With r2SCAN+SOC, we obtain for a neutral Ir-on-Ru antisite in VRuIr6 (P4/mmm) (32-atom cell) a density of states within about 0.4 eV of the Fermi energy of 0.873 states/eV per atom.
Calculations on the (110) surface of In2SnS (I-42d) (6.6 Å film) with r2SCAN yield a valence band maximum below the vacuum level of 4.55 eV.
With r2SCAN, we obtain for ordered Cd₀.₇₅Hg₀.₂₅S (P-43m) an a-axis length of 5.900 Å.
Calculations on neutral antisite Ge on the As sublattice (GeAs) (5-fold site) in La₂Ir₄GeAs₃ (P-4m2) (30-atom cell) with PBEsol yield a density of states within about 0.4 eV of the Fermi energy of 0.510 states/eV per atom.
With r2SCAN+D3(BJ), we obtain for Sb substituting for Se in Ta3WS6Se2 (Imm2) (1 in 4) an a-axis length of 3.273 Å, a b-axis length of 25.14 Å, a length of lattice vector c of 5.747 Å, a mean dopant–neighbour distance over the 3 closest atoms of 2.896 Å and a ΔV_atom/V_atom of 0.838 %.
With optB88-vdW, we obtain for the (110) surface of ScAuZnAl (F-43m) (9.1 Å film) a density of states within about 0.2 eV of the Fermi energy of 0.475 states/eV per atom.
With r2SCAN+D4, we obtain for a neutral S vacancy (site 3 of 3) in MgZn3S3Te (Pm) (32-atom cell, from the pure elements) a formation energy E_f of 4.18 eV.
With PBEsol, we obtain for Si substituting for Al in RuCu3Al4 (P4/mmm) (1 in 16) a substitutional energy of 0.56 eV.
With r2SCAN, we obtain for Bi on the Ru site (BiRu) in Ru₂Al₃ (I4/mmm) (1 in 10) an a-axis length of 3.145 Å, a length of lattice vector c of 14.36 Å, a mean dopant–neighbour distance over the 14 closest atoms of 2.943 Å and a ΔV_atom/V_atom of 5.011 %.
With HSE06, we obtain for a thin film exposing the (001) face of HfAg (about 13 Å thick) a density of states within about 0.2 eV of the Fermi energy of 0.605 states/eV per atom.
With PET-OMat-S (machine-learned potential), we obtain for rock-salt CdTe (Fm-3m) a volume of 28.9 Å³ per atom. In the lab, CdTe (F-43m) shows a volume of 34.01 Å³/atom (diffraction).
With PBEsol, we obtain for MgW₄Ir₅ (P4/mmm) (remark: doubtful) a density of states within about 0.4 eV of the Fermi energy of 0.581 states/eV per atom.
Calculations on a neutral vacancy on the O sublattice (v_O) (4-fold site) in manganese(II) pyrovanadate (Mn₂V₂O₇) (P-1) (66-atom cell) with r2SCAN+rVV10 yield a calculated largest spacing between adjacent energy levels near the Fermi level of 0.236 eV and a calculated energy of the lowest unoccupied state relative to the highest occupied state of 0.000 eV. When undoped Mn2V2O7 (beta, monoclinic thortveitite-like, C2/m) is measured, the band gap is 1.75 eV (powder, UV-vis diffuse reflectance).
With r2SCAN, we obtain for Ga₂AlBAs₄ (Cm) an a-axis length of 12.76 Å, a b-axis length of 3.844 Å and a length of lattice vector c of 6.728 Å.
With LDA, we obtain for the (010) surface of Ca2N2I (C2/c) (4.1 Å film) a WF of 2.43 eV.
With HSE06, we obtain for Mg₂B (C2/m) a density of states within about 0.2 eV of the Fermi energy of 0.267 states/eV per atom.
Calculations on a neutral Ru vacancy (next to 4 Al, 3 Ta and 1 Ti) in Ti2TaRu6Al3 (P-3m1) (36-atom cell, from the pure elements) with r2SCAN+D3(BJ) yield a formation energy E_f of 2.84 eV.
With r2SCAN+D3(BJ), we obtain for Cl on the Se site (ClSe) in Sb₂S₂Se (R3m) (1 in 7) a substitutional energy of -0.17 eV.
With MACE-MPA-0 (machine-learned potential), we obtain for VRuIrGa (F-43m) a B_0 of 243 GPa.
Calculations on Hg on the Cd site (HgCd) in Cd₂MnSbO₆ (C2/m) (1 in 8) with r2SCAN+rVV10 (remark: not the ground state) yield a total spin magnetic moment of the cell of 16 μB and a maximum local spin moment of 3.452 μB.
With r2SCAN, we obtain for a neutral vacancy on the Sb sublattice (VSb) (5-fold site) in Sr₂IrRh₄Sb₃ (P-4m2) (30-atom cell) a density of states within about 0.4 eV of the Fermi energy of 0.640 states/eV per atom.
With r2SCAN, we obtain for AuAl (P4/nmm) an a-axis length of 3.568 Å, a length of lattice vector c of 5.263 Å, a mass density of 11.10 g cm⁻³, an average nearest-neighbor distance of 2.570 Å and a minimum distance between any two atoms of 2.570 Å. Measurements on AuAl (distorted MnP (B31) type, P21/m) find a density of 11 g/cm³ (X-ray density, Guinier X-ray diffraction).
With optB88-vdW, we obtain for Rb2AuCl (R-3m) (remark: doubtful: it includes the strain energy of another functional's geometry) a formation enthalpy of -1.26 eV atom⁻¹.
With r2SCAN+rVV10, we obtain for the Zr₆Ru₅Pd(001) surface (Immm) (13.8 Å film) a density of states within about 0.2 eV of the Fermi energy of 0.610 states/eV per atom.